Simulation summary

Formula & Symmetry & experiment & Functional & Result \\
\hline
Tl2CdBrCl3 & P21/m & - & PBE & net magnetization 0.00 μB per atom \\
WZrBaO$_6$ & P6$_3$22, hexagonal & - & HSE06 & calculated band gap E$_g$ 4.86 eV \\
Co$_2$Sr$_2$O$_5$ & Cc, monoclinic & Co2Sr2O5 (Ima2): volume = 13.36 Å³/atom (diffraction) & r2SCAN & V/N 13.3 Å³/atom \\
SbSBr & P3m1, trigonal & SbSBr (Pnma): optical gap = 2.2 eV (approximate, light absorption) & HSE06 & calculated min. direct gap 1.92 eV \\
ScNi2CuAu2 & Cm & - & r2SCAN & D$_{calc}$ 11.83 g cm⁻³; decomposition energy ΔE$_d$ (compound minus competing phases) 74 meV per atom; cohesive energy (E$_{coh}$) 4.38 eV/atom; total density of states (TDOS) at E$_F$ 0.39 per eV per atom \\
FeLaSi$_2$ & Cmcm, orthorhombic & - & r2SCAN & V/N 18.6 Å³/atom \\
Au$_5$Mn$_2$ & C2/m, monoclinic & - & r2SCAN & maximum local moment m$_{max}$ 4.28 μB; magnetization 0.00 T; abs((N_↑ − N_↓)/(N_↑ + N_↓)) at E$_F$ 0.0 %; magnetic energy difference ΔE = E$_{other}$ − E$_{FM}$ (lowest-energy other order) -21 meV per magnetic atom \\
MnCuK$_2$F$_6$ & I4/mmm, tetragonal & - & r2SCAN+U & D$_{calc}$ 3.71 g cm⁻³; decomposition energy ΔE$_d$ (compound minus competing phases) -3 meV per atom \\